Computed values

With SevenNet-l3i5 (machine-learned potential), we obtain for Zn4WO7 in F-43m (-2% biaxial strain in the (111) plane) an average volume per atom of 13.4 Å3/atom.

Calculations on SiGe5N8 in Pm with PET-OMat-S (machine-learned potential) yield an average volume per atom of 12.3 Å3/atom.

With GGA-PBE, we obtain for GeBiInS4 in I-4m2 (under 2 GPa pressure) an average volume per atom of 23.1 Å3/atom.

Calculations on LaFeO3 in Pm-3m with GGA-PBEsol yield an average volume per atom of 11.0 Å3/atom. In experiments on LaFeO3 (Pnma), the volume is 12.14 Å³/atom (275 K, diffraction).

Calculations on Ga4PN3 in P-43m (under 10 GPa pressure) with GFN1-xTB (tight binding) yield an average volume per atom of 13.8 Å3/atom.

With GGA-PBE, we obtain for anatase TiO2 in I41/amd (+0.8% biaxial strain in the (100) plane) an average volume per atom of 11.8 Å3/atom. In the lab, unstrained TiO2 (I41/amd) shows a volume of 11.36 Å³/atom (diffraction).

Calculations on HfSi4C5 in Cm with PET-MAD-S 1.6 (machine-learned potential) yield an average volume per atom of 11.3 Å3/atom.

With PW91, we obtain for Ba2BiNbO6 in P4/mmm (under 8 GPa pressure) an average volume per atom of 15.4 Å3/atom.

Calculations on Zn3InGaO6 in R3m with GGA-PBE yield an average volume per atom of 12.7 Å3/atom.

With rigid-ion Morse (force field), we obtain for SnO2 in P3221 (at 4 GPa) an average volume per atom of 13.8 Å3/atom. In the lab, SnO2 (P42/mnm) at ambient pressure shows a volume of 11.92 Å³/atom (diffraction).

Calculations on Pb2BiNbO6 in P4/mmm with SevenNet-l3i5 (machine-learned potential) yield an average volume per atom of 15.6 Å3/atom.

Calculations on Rb2AgSb in Cmcm ((100)-plane biaxial strain: +0.8%) with PET-OMat-S (machine-learned potential) yield an average volume per atom of 40.2 Å3/atom.

Calculations on In3Ga2PSb4 in R3m with GGA-PBE yield an average volume per atom of 31.8 Å3/atom.

Calculations on PbTi2SnS6 in P4/mmm with GGA-PBE yield an average volume per atom of 21.6 Å3/atom.

Calculations on Na2Mn2AsSb in P4mm (ε_[110] = -1.2%, uniaxial) with GGA-PBEsol yield an average volume per atom of 20.8 Å3/atom.

Calculations on BaZnSe2 in P3m1 (at 1.5 GPa) with PBEsol+D3 yield an average volume per atom of 29.9 Å3/atom.

With r²SCAN, we obtain for hcp Rh (ε_[0001] = -0.5%, uniaxial) an average volume per atom of 13.8 Å3/atom. In experiments on unstrained Rh (Fm-3m), the volume is 13.75 Å³/atom (diffraction).

With GGA-PBE, we obtain for LiAg3Cl4 in C2/m (+3% biaxial strain in the (001) plane) an average volume per atom of 21.5 Å3/atom.

With GGA-PBEsol, we obtain for Ba2TiNbO6 in P4/mmm an average volume per atom of 13.2 Å3/atom.

Calculations on zinc-blende AlN ((111)-plane biaxial strain: +1%) with vdW-DF-C09 yield an average volume per atom of 10.8 Å3/atom. In the lab, unstrained AlN (P63mc) shows a volume of 10.43 Å³/atom (diffraction).

With GGA-PBE, we obtain for TiSiO4 in Pnc2 (-3% biaxial strain in the (001) plane) an average volume per atom of 8.8 Å3/atom.

Calculations on TaNbC in P3m1 (+1.5% biaxial strain in the (10-10) plane) with GGA-PBEsol yield an average volume per atom of 14.0 Å3/atom.

Calculations on rock-salt NaH with CHGNet 0.3.0 (machine-learned potential) yield an average volume per atom of 14.0 Å3/atom. In experiments on NaH (Fm-3m), the volume is 14.53 Å³/atom (diffraction).

Calculations on Rb3Cl2Br in P-6m2 with MACE-MPA-0 (machine-learned potential) yield an average volume per atom of 38.7 Å3/atom.